Computed values

## TaCoRhCu in #47
r2SCAN meta-GGA results
average Bader charge of Ta: 1.38 e
average Bader charge of Co: -0.37 e
average Bader charge of Rh: -0.86 e
average Bader charge of Cu: -0.15 e

## Sc3Ga2Al4 in C2/m
r2SCAN meta-GGA results
orbital-resolved DOS at EF for Sc 3d (eV⁻¹ per Sc atom): 0.66
orbital-resolved DOS at EF for Ga 4s (eV⁻¹ per Ga atom): 0.034
orbital-resolved DOS at EF for Ga 4p (eV⁻¹ per Ga atom): 0.20
orbital-resolved DOS at EF for Al 3p (eV⁻¹ per Al atom): 0.17

## LaIrP in #109
r2SCAN meta-GGA results
G: 45.6 GPa
elastic modulus (E): 123 GPa
Poisson coefficient: 0.35
D_calc: 9.71 g/cm3
bulk modulus (K): 137 GPa
universal elastic anisotropy (AU): 0.10

## Pd4CuAg4 in I4/mmm
r2SCAN meta-GGA results
average Bader charge of Pd: -0.14 e
average Bader charge of Cu: 0.23 e
average Bader charge of Ag: 0.09 e

## Mg2ZrRh in #139
r2SCAN meta-GGA results
electronic density of states at the Fermi level N(EF): 0.47 per eV per atom

## Hf3Te in #82
r2SCAN meta-GGA results
average volume of hafnium atoms by Bader partitioning: 19.7 Å^3
average volume of tellurium atoms by Bader partitioning: 28.8 Å^3

## CdNpTiO6 in #163
r2SCAN meta-GGA results
hole effective mass in the ab plane: 42 m0
hole effective mass along [001]: 18 m0

## K3AlAs2 in #2
r²SCAN+rVV10 results
occupied As 4p band center relative to the valence band maximum: -1.53 eV

## PbLaInCl6 in #163
r²SCAN shifted to the HSE06 gap with spin–orbit coupling results
real part of the refractive index at 589 nm with the electric field perpendicular to c: 1.96
refractive index at 589 nm for light polarized along c: 1.91

## La2Ni3InGe4 in P-4m2
r2SCAN meta-GGA results
formation energy from the elements: -0.7 eV/atom

## Sr3LaCu4O8 in #26
r2SCAN meta-GGA results
linear pressure coefficient of Eg: 4.4 meV/GPa
calculated hydrostatic deformation potential of the gap (dE_g/dlnV): -0.49 eV
calculated dE_g^dir/d ln V: -0.49 eV
relative change in magnetic moment per unit volumetric strain, (dM/M)/(dV/V): 0.49
bulk modulus (K): 113 GPa

## La2Zn4InAl3 in P-4m2
r2SCAN meta-GGA results
spectral reflectance R(λ) at 450 nm: 59 %
spectral reflectance R(λ) at 550 nm: 58 %
spectral reflectance R(λ) at 633 nm: 57 %
spectral reflectance R(λ) at 650 nm: 57 %

## CaSc2Ni3 in #123
r2SCAN meta-GGA results
Im ε_inter at ħω = 3 eV: 9.6
Im ε_inter at ħω = 5 eV: 8.9

## Pd6In2Sb in #189
r2SCAN meta-GGA results
average Bader charge of Pd: -0.33 e
average Bader charge of In: 0.68 e
average Bader charge of Sb: 0.59 e

## Pt2Cu in #63
r2SCAN meta-GGA results
CIELAB lightness L*: 87
color coordinate a*: 0.00
b* (CIELAB color): 5
CIELAB chroma C*: 5

## SnS in #87
r²SCAN+rVV10 results
CBM effective mass: 0.62 m0
experiment: SnS (Pnma): electron mass 0.45 m_e (density-of-states, approximate)

## Sr6Mg2N in Fm-3m
r2SCAN meta-GGA results
11 component of the elastic stiffness tensor in Voigt notation: 28.2 GPa
12 component of the elastic stiffness tensor in Voigt notation: 17.8 GPa
44 component of the elastic stiffness tensor in Voigt notation: 17.9 GPa

## skutterudite LaPt4Ge12
r2SCAN meta-GGA results
Im ε_inter at ħω = 3 eV: 22
Im ε_inter at ħω = 5 eV: 8.9

## Sr6Te5 in C2/m
HSE06 hybrid DFT results
calculated direct band gap: 0.68 eV
bandgap calculated with spin–orbit coupling (SOC): 0.60 eV
calculated smallest direct gap including spin–orbit coupling (SOC): 0.67 eV

## Li4ZnAl3 in #115
r2SCAN meta-GGA results
average Bader charge of Li: 0.84 e
average Bader charge of Zn: -1.41 e
average Bader charge of Al: -0.65 e

## CsSr2Cl5 in #71
r²SCAN+rVV10 results
EFG tensor eigenvalue Vzz for Cs: -5.62 ×10²¹ V/m²
(Vxx − Vyy)/Vzz at the Cs site: 0.50
absolute value of the nuclear quadrupole coupling constant of cesium: 0.466 MHz
Cs NQR frequency ν_NQR (highest line): 0.097 MHz
EFG tensor eigenvalue Vzz for Sr: -2.39 ×10²¹ V/m²
(Vxx − Vyy)/Vzz at the Sr site: 0.26

## Na3ReCl7 in #8
r²SCAN+rVV10 results
shortest Re–Cl distance: 2.35 Å
shortest Na–Cl distance: 2.56 Å

## TlBiSe2 in R-3m
GW (G0W0@r²SCAN) results
calculated band gap Eg: 0.6 eV

## TiNb2Si6 in #21
r2SCAN meta-GGA results
σ_abs/V for a small spherical nanoparticle in water at λ = 400–700 nm: 8.1 μm²/μm³
σ_abs/V for a small spherical nanoparticle in water at λ = 700–1350 nm: 4.8 μm²/μm³

## LaRhAl4Si2 in P4/mmm
r2SCAN meta-GGA results
remark: metallic, and in good metals electrons carry most of the heat
carrier thermal conductivity at 300 K according to the Wiedemann–Franz law: 21 W/(m·K)
Pugh's ductility index (B/G): 1.85
longitudinal acoustic velocity: 6.27 km/s
shear sound velocity: 3.51 km/s
Debye velocity: 3.91 km/s
Debye temperature (ΘD): 443 K
minimum lattice thermal conductivity: 1.1 W/(m·K)
experiment: Debye temperature 414 K (tetragonal, isostructural to EuRhAl4Si2, single crystal, calorimetric, heat capacity)

## AgPuF6 in #163
r2SCAN meta-GGA results
valence band effective density of states Nv at 300 K: 5.1e+20 cm⁻³
spacing between the uppermost valence band and the next one of like spin: 0.00 eV
energy spacing ΔE between the α- and β-spin valence-band tops: 0.12 eV

## Y3Mg4 in #176
r2SCAN meta-GGA results
electronic density of states at the Fermi level N(EF): 0.81 per eV per atom

## AgZnGaF6 in P-31c
r2SCAN meta-GGA results
G: 17.0 GPa
elastic modulus (E): 46.3 GPa
Poisson coefficient: 0.37
D_calc: 4.85 g/cm3
bulk modulus (K): 48.6 GPa
universal elastic anisotropy (AU): 1.5

## NaCeP2S6 in #2
r2SCAN meta-GGA results
cerium site moment: 0.99 μ_B

## LaMgInSe3 in #63
r²SCAN+rVV10 results
me* (DOS): 0.88 m0
conduction-band effective DOS at 300 K: 2.1e+19 cm⁻³
energy offset of the second conduction band from the first: 0.23 eV
hole effective mass: 0.69 m0
m*_DOS,h: 0.74 m0
valence band effective density of states Nv at 300 K: 1.6e+19 cm⁻³

## Rb2KCrBr6 in #14
r²SCAN+U+rVV10 results
Rb 4p PDOS per atom integrated over occupied states: 6.0
occupied Rb 4p band center relative to the valence band maximum: -9.02 eV
K 3p PDOS per atom integrated over occupied states: 6.0
occupied K 3p band center relative to the valence band maximum: -11.91 eV
Cr 3d PDOS per atom integrated over occupied states: 4.5
occupied Cr 3d band center relative to the valence band maximum: -1.91 eV

## Sr11Ru4O24 in #88
r²SCAN shifted to the HSE06 gap results
real part of the refractive index at 589 nm with the electric field perpendicular to c: 3.03
refractive index at 589 nm for light polarized along c: 3.22